HSE run on BiNbO4 (space group Cmc21), +0.75% (001) biaxial strain finished: calculated minimum vertical band gap = 3.974 eV, energy difference ΔE with respect to the unstrained lattice = 0.956 meV per atom, ⟨σ_∥⟩ (tension positive) = 1.915 GPa [measured: BiNbO4 (P-1): optical gap = 3.36 eV (at an unstated temperature, by diffuse reflectance, on a polycrystal)]